NaMnBi (P4/nmm), +1.5% biaxial (110) strain at constant perpendicular cell length | vdW-DF-cx | theoretical minimum direct band gap 0.488 eV
Ga4P3As (Amm2) | HSE06 | theoretical minimum direct band gap 2.005 eV
YTaO4 (P-4m2) | GW (G0W0@PBE) | theoretical minimum direct band gap 4.088 eV [experimental value: YTaO4 (C2/c): band gap = 5.0 eV (transmittance)]
Sn2Si3 (Cm), (001)-plane biaxial strain: +2% | PBE0@PBE (remark: doubtful: the step to a band edge, which was taken from another method's bands, may not hold here) | theoretical minimum direct band gap 1.230 eV
Hf2TiS3Se3, ultrathin sheet, +2% in-plane biaxial strain | SCAN | theoretical minimum direct band gap 1.058 eV
half-Heusler TiNiSn (F-43m) | GW (G0W0@PBE) | theoretical minimum direct band gap 1.674 eV
Sc2InAl2N5 (I4/mmm) | PBEsol | theoretical minimum direct band gap 0.713 eV
β-Ge3N4 (P63/m), -1.5% biaxial strain in the (0001) plane | PBEsol | theoretical minimum direct band gap 2.363 eV
Ge5SSeTe3 (Cm), +1% uniaxial strain along [010] | HSEsol | theoretical minimum direct band gap 0.932 eV
pyrochlore Pb2Ta2O7 | PBEsol | theoretical minimum direct band gap 1.634 eV
AlH3 (R-3c), at 3 GPa | HSE06@PBE | theoretical minimum direct band gap 3.946 eV [experimental value: AlH3 (R-3c) at ambient pressure: optical gap = 3.72 eV (powder, UV-vis diffuse reflectance absorption edge)]
fluorite CdF2 (Fm-3m), -2% biaxial strain in the (111) plane | LDA | theoretical minimum direct band gap 3.130 eV [experimental value: unstrained CdF2 (Fm-3m): smallest direct gap = 8.7 eV]
NaLaHf2O6 (I-42m) | HSE06@PBE | theoretical minimum direct band gap 6.026 eV
Cd2SSe (P63mc) | PBEsol | theoretical minimum direct band gap 0.622 eV
SnAsSe, ultrathin sheet | HSE06@PBE | theoretical minimum direct band gap 2.499 eV
Sb2S3 (C2/m) | HSE06 | theoretical minimum direct band gap 1.435 eV [experimental value: Sb2S3 (Pnma): smallest direct gap = 1.72 eV (single crystal, optical absorption)]
BaSrTi2O6 (Fm-3m), ε_[111] = +1.5%, uniaxial | HSE06 | theoretical minimum direct band gap 3.250 eV [experimental value: BaSrTi2O6 (alloy, Pm-3m): smallest direct gap = 3.96 eV (film, optical transmittance)]
Mo2SSe3 (P3m1) | LDA | theoretical minimum direct band gap 1.114 eV
MgSc4P4O (P-43m) | HSE03 | theoretical minimum direct band gap 0.486 eV
SiGeO4 (Cmmm) | HSE06@PBE | theoretical minimum direct band gap 5.044 eV
Sn2SSe, ultrathin sheet | r²SCAN | theoretical minimum direct band gap 1.539 eV
Rb2Te (Fm-3m), cell parameters taken from Rb2Se | PBE0 | theoretical minimum direct band gap 4.221 eV
BaSrOSe (P4/mmm), cell parameters taken from BaSrOS | HSE06@PBE | theoretical minimum direct band gap 3.155 eV
In2O3 (R-3) | BLYP+D3(BJ) | theoretical minimum direct band gap 0.932 eV [experimental value: In2O3 (cubic, Ia-3): band gap = 2.8 eV]
corundum-type Ga2O3, ε_[1-100] = +1.5%, uniaxial | HSE06@PBE | theoretical minimum direct band gap 4.486 eV [experimental value: unstrained Ga2O3 (α (corundum), R-3c): smallest direct gap = 5.3 eV]
KFeTe2 (C2/c), (010)-plane biaxial strain: +1.5% | PBE | theoretical minimum direct band gap 0.461 eV
WMoO6 (Pmm2) | PBEsol | theoretical minimum direct band gap 0.724 eV
GeO2 (P63/mmc) | rSCAN | theoretical minimum direct band gap 3.303 eV [experimental value: GeO2 (rutile, P42/mnm): band gap = 4.6 eV (single crystal, spectroscopic ellipsometry)]
Cs2CuBiF6 (P4/mmm) | r2SCAN+D3(BJ) | theoretical minimum direct band gap 0.262 eV
W3MoS2Se6 (Pm), ε_[010] = +1.5%, uniaxial | HSE06@PBE | theoretical minimum direct band gap 1.667 eV
Sc2InAlN4 (C2/m) | PBE | theoretical minimum direct band gap 1.834 eV
Cd4SSeTe2 (Pm), ε_[010] = +1%, uniaxial | HSE06 | theoretical minimum direct band gap 0.667 eV